Calculated properties

crystal & symmetry & functional & result & experimental value \\
\hline
CdYCsSe$_{3}$ & Cmcm, no. 63 & r²SCAN & magnetic moment 0.00 μB per atom & - \\
Eu$_{3}$BrCl$_{5}$ & P3m1, no. 156 & r²SCAN & largest atomic moment 6.91 μB; magnetisation 0.94 T; lead of parallel spins over the best other order 1 meV per magnetic atom & - \\
BaAg$_{2}$Te$_{2}$ & Pnma, no. 62 & GGA-PBE & density 6.57 g/cm³; energy above competing phases -35 meV/atom; cohesive energy 3.15 eV/atom & - \\
Cu$_{3}$Mn$_{2}$Ge$_{3}$ & P6$_{3}$/mcm, no. 193 & r²SCAN & formation energy 0.04 eV per atom & - \\
Rb2CaPbBr6 & P4/m & HSE & calculated least direct gap 3.59 eV & - \\
NaSbO$_{2}$ & C2/c, no. 15 & DD-r²SCANH with spin-orbit coupling & calculated band gap 3.03 eV & - \\
Nb$_{5}$Ta$_{5}$B$_{7}$C$_{3}$ & Amm2, no. 38 & GGA-PBE & density 10.70 g/cm³; energy above competing phases 32 meV/atom; cohesive energy 7.87 eV/atom; states at Fermi level 0.27 per eV per atom & - \\
MoScNi$_{2}$O$_{6}$ & P1, no. 1 & r²SCAN+U & calculated least direct gap 1.41 eV & - \\
MgCa$_{2}$Si$_{2}$O$_{7}$ & P2$_{1}$/c, no. 14 & HSE & calculated band gap 6.43 eV & MgCa2Si2O7 (P-421m): optical gap = 7.0 eV (roughly, between 10 K and room temperature, from the excitation spectra of Eu²⁺) \\
Tl3CrMoCl9 & R3m & r²SCAN & density 4.83 g/cm³; cohesive energy 3.25 eV/atom & - \\
KMg4As3 & R-3m & HSE & calculated least direct gap 1.57 eV & - \\
BaCs$_{2}$S$_{2}$ & Ibam, no. 72 & r²SCAN & volume 44.6 Å³ per atom & - \\